Calculated properties

DFT-PBEsol gives Si substituting for Tl (Si(Tl)) in monoclinic thallium monotelluride in C2/c (1 of 16 replaced) an energy of substitution of 1.18 eV.
DFT-r2SCAN predicts that In substituting for Mo (In(Mo)) in trigonal molybdenum phosphide in P3m1 (1 of 18 replaced) has a lattice parameter along the a axis of 3.266 Å, a length of lattice vector c of 3.188 Å, a mean distance between the dopant and its 6 nearest neighbours of 2.601 Å and a ΔV_atom/V_atom of 2.088 %.
HISS gives a (001) slab of tetragonal ScFe4As2 in P42/mnm (film thickness 9.3 Å) a density of states within about 0.2 eV of the Fermi energy of 0.123 states/eV per atom, a spin polarization P close to the Fermi level of -72.94 % and a highest spin magnetic moment among all atomic sites of 3.012 Bohr magnetons.
As measured, FeCoNi (alloy, Fm-3m) has a Poisson's ratio of 0.34 (isotropic average from single-crystal sound velocities). DFT-PBEsol predicts that tetragonal FeCoNi in P4/mmm has a C13 of 168.9 GPa, a C33 of 308.3 GPa, a C44 of 139.8 GPa, a highest spin magnetic moment among all atomic sites of 2.406 Bohr magnetons, an isotropic Poisson ratio (VRH) of 0.295 and a speed of sound (longitudinal, polycrystalline) of 6.141 km s⁻¹.
optB86b-vdW predicts that Te substituting for P (Te(P)) in trigonal In4N2PAs in P3m1 (1 of 4 replaced) has a density of states within about 0.4 eV of the Fermi energy of 0.114 states/eV per atom.
DFT-r2SCAN gives Br substituting for O (Br(O)) (2-fold site) in rhombohedral YC3O6H3 in R3m (1 of 12 replaced) (remark: doubtful) a highest spin magnetic moment among all atomic sites of 0.189 Bohr magnetons.
SOGGA gives Y substituting for La (Y(La)) in orthorhombic LaAuS2 in Pbcm (1 of 8 replaced) an energy of substitution of 0.47 eV.
PBEsol+D3(BJ) predicts that orthorhombic CePdIn4 in Cmcm has a net spin moment of 0.14 μ_B/atom.
When Sb2S3 (Pnma) is measured, the volume is 24.22 Å³/atom (128 K, diffraction). rev-vdW-DF2 predicts that stibnite antimony trisulfide in Pnma has a mean atomic volume of 24.2 Å³/atom.
DFT (LDA) gives substitutional Ni (Ni(Ge)) in hexagonal-diamond germanium (1 of 48 replaced) a calculated energy separation between the highest filled and lowest empty states of 0.000 eV.
HISS gives a neutral missing P atom (V(P)) in orthorhombic In3AlN2P2 in Amm2 (32-atom host supercell) (remark: doubtful) a total magnetic moment per cell of 0.250 Bohr magnetons and a highest spin magnetic moment among all atomic sites of 0.023 Bohr magnetons.
DFT-r2SCAN gives MgGaAlS3Se in Cm a calculated bandgap of 2.71 eV.